We ran r²SCAN on double perovskite Sr2AlSbO6 and found that its volume per atom is 12 Å³/atom.
We ran r2SCAN+rVV10 on ZnSnBi2 [I-42d] and found that its total magnetic moment per atom is 0.0 μ_B/atom.
When tetragonal ordered Cd0.8Zn0.2Te [I-4, #82] is calculated with HSE, the computed band gap Eg is 1.7 eV. In the lab, Cd0.8Zn0.2Te (alloy, F-43m) shows a band gap of 1.57 eV (300 K, optical transmission cut-on).
When tetragonal Ag8Bi7ScF32 [I4/mmm, #139] is calculated with r2SCAN0, the crystal density is 7.00 g cm⁻³ and the energy above the convex hull of competing phases is 29 meV/atom.
When monoclinic Ca2AuSi2 [C2/m, #12] is calculated with r²SCAN, the elastic shear modulus is 34 GPa and the elastic modulus (E) is 81 GPa.
When Ta2NbW8 [C2/m] is calculated with r²SCAN, the crystal density is 17.76 g cm⁻³, the energy above the convex hull of competing phases is 18 meV/atom, the cohesive energy per atom is 7.90 eV per atom and the total density of states (TDOS) at EF is 0.37 per eV per atom.
We ran r²SCAN on Cr5B6 [Cmmm] and found that its total magnetic moment per atom is 0.0 μ_B/atom.
We ran HSE06, as a correction to r2SCAN on the (100) surface of Ti3SnO8 [Cmmm] (against: GaAs) (remark: about 0.5 eV more on a face of like energy) and found that its HSE06 ionization potential is 8.07 eV and its E_vac − EC (HSE06) is 4.71 eV.
When P at an interstitial site (P_i) in indium(III) arsenide is calculated with the study of a defect (r2SCAN+rVV10, against HSE06's band edges), the defect formation energy at mid-gap under the most favorable growth conditions is 2.58 eV and the formation energy of the interstitial with the Fermi level at midgap, referenced to the pure element is 2.58 eV.
We ran r2SCAN+rVV10 on the monoclinic TCNE(10-1) surface [P2_1/c, #14] and found that its E_surf is 0.2 J m⁻².
When MgSnSb2 [I-42d] (compare: mixture) is calculated with RPBE, the volume calculated with the RPBE functional is 36.96 Å³/atom and the RPBE enthalpy of formation ΔHf at 0 K is -0.167 eV per atom.
We ran r2SCAN+U on monoclinic iron(II) pyrophosphate [P2_1/c, #14] and found that its bulk modulus is 104 GPa.